Task: estimate the r2SCAN, from the Fermi surface result for LiMo6S8 [R-3].
Answer: average unscreened plasma frequency 1.81 eV

Task: estimate the phonons alone in PBEsol, at 300 K result for GaPt2Sc [P63/mmc, hexagonal].
Answer: electron mean free path at 300 K 5.6 nm

Q: What does DFT-HSE06 give for ZrSrN2 [R-3m, rhombohedral]?
A: The computed VBM–CBM gap is 1.17 eV.

Q: What does DFT-r2SCAN give for SnGaNaO4 [P21/m, monoclinic]?
A: The ΔEf is -1.92 eV atom⁻¹.

Q: What does DFT-r2SCAN give for SnPbI4 [P2/m, monoclinic]?
A: The conduction-band effective mass is 0.37 m_e.

Q: What does phonons alone in PBEsol, at 300 K give for PtAg [P63/mmc]?
A: The electron mean free path at 300 K is 24.5 nm.

Task: estimate the GW (G0W0 from r2SCAN) result for NaAsS2 [C2/c, monoclinic] (start: r²SCAN).
Answer: computed VBM–CBM gap 2.47 eV
In the lab, NaAsS2 (P21/c) shows a band gap of 2.23 eV.

Task: estimate the DFT-PBEsol result for beta-MoB [Cmcm].
Answer: PBEsol temperature derivative of pressure at constant volume and 300 K 5.24 MPa/K

Task: estimate the DFT-r2SCAN result for RbPbCO3F [P-6m2, hexagonal].
Answer: ρ 5.13 g/cm^3, decomposition energy ΔEd (compound minus competing phases) -34 meV per atom and cohesive energy of the solid 4.87 eV atom⁻¹

Task: estimate the DFT-r2SCAN result for zinc metagermanate [Pmma, orthorhombic].
Answer: mean atomic volume 11.8 Å3/atom

Task: estimate the r2SCAN+rVV10 result for HfCuNaS3 [Cmcm, orthorhombic].
Answer: computed VBM–CBM gap 0.90 eV
In the lab, HfCuNaS3 (Pnma) shows a band gap of 1.5 eV (powder, diffuse reflectance).

Q: What does DD-r2SCANH with spin-orbit coupling give for xenotime-type lutetium(III) phosphate?
A: The smallest vertical gap relative to the band gap Eg, both from DD-r2SCANH is 0.00 eV.

Task: estimate the anisotropic Eliashberg theory in r2SCAN result for NbTiLiN3 [Imm2, orthorhombic].
Answer: anisotropic Migdal–Eliashberg critical temperature Tc calculated with r²SCAN 17.7 K

Q: What does DFT-r2SCAN give for MnCsTe2 [I-4m2, tetragonal]?
A: The current spin polarization is 100 %, the minimum plasma energy ħω_p over all directions is 1.21 eV, the largest plasma energy ħω_p along any direction is 2.24 eV, the electron mean free path–resistivity product λρ_0 is 50.4 10⁻¹⁶ Ω m², the best-axis ρλ product is 38.7 10⁻¹⁶ Ω m² and the resistivity × electron MFP, worst axis is 126.9 10⁻¹⁶ Ω m².

Q: What does DFT-r2SCAN give for NH4B9N9(BF3)(B2F7) [P1]?
A: The ρ is 1.92 g/cm^3 and the cohesive energy of the solid is 5.76 eV atom⁻¹.

Task: estimate the r2SCAN+rVV10 result for marcasite-type osmium diantimonide.
Answer: ρ 11.19 g/cm^3, decomposition energy ΔEd (compound minus competing phases) -64 meV per atom and cohesive energy of the solid 4.79 eV atom⁻¹
As measured, OsSb2 (Pnnm) has a density of 11.291 g/cm³ (loellingite).